Formula; Symmetry; System; measured; Theory; Remark; Result
GaZnScO₄; Imma, orthorhombic; -; -; GW (G0W0 from PBE); -; calculated band gap 4.36 eV
IrCs₂ClBr₅; I4mm, tetragonal; -; -; PBEsol; -; "lattice parameter along the a axis 7.365 angstrom; c 10.62 angstrom; mass density 5.146 g/cm³; mean distance to the closest neighbouring atom 2.710 angstrom"
GaIr₂Sr₂Ge; P4mm, tetragonal; -; -; SevenNet-l3i5 (machine-learned potential); doubtful: it relaxed to a cell whose proportions differ from the given one's by over 8%; softest optical mode frequency at q = 0 (negative if unstable) 75.96 1/cm
GaAl₂As₃; R3, rhombohedral; -; -; PBEsol; -; "hole effective mass (harmonic mean over directions) 0.210 mₑ; Voigt–Reuss–Hill shear modulus 39.41 GPa; aggregate Young's modulus Y (VRH) 99.82 GPa; elastic stiffness c11 129.1 GPa; elastic stiffness c12 48.55 GPa"
Au₄NaCs₃; Pm3̄m, cubic; -; -; r²SCAN; -; formation energy per atom -0.19 eV/atom
WGe₅C₆; C222, orthorhombic; -; -; PBEsol; -; cell volume per atom 12.3 Å3/atom
MgSnO3; P21/m; -1.6% uniaxial strain along [010]; -; PBEsol; -; softest optical mode frequency at q = 0 (negative if unstable) 90.30 1/cm
ZnRbSb; P6₃/mmc, hexagonal; -; -; PBEsol; -; bulk modulus 28 GPa
Heusler Co₂MnSi; -; -; volume = 11.09 Å³/atom (diffraction); SCAN; -; cell volume per atom 10.8 Å3/atom
Ba2InO3F; P4/nmm; -; -; r²SCAN; -; "lattice parameter along the a axis 4.178 angstrom; c 13.92 angstrom; mass density 6.238 g/cm³; mean distance to the closest neighbouring atom 2.340 angstrom; smallest first-neighbour distance of fluorine 2.675 angstrom; d_max from F to its first coordination shell 3.123 angstrom"
InB₂NSb₂; Cm, monoclinic; -; -; revTPSS; doubtful: it includes the strain energy of another functional's geometry; formation energy per atom 0.22 eV/atom
LuOsSi3; I4mm; -; -; PBEsol; -; "near-Fermi-level density of states (DOS, window half-width ≈ 0.2 eV) 0.364 states/eV per atom; Voigt–Reuss–Hill shear modulus 49.35 GPa; aggregate Young's modulus Y (VRH) 132.5 GPa; elastic stiffness c11 179.4 GPa; elastic stiffness c12 111.0 GPa; elastic stiffness c13 112.4 GPa"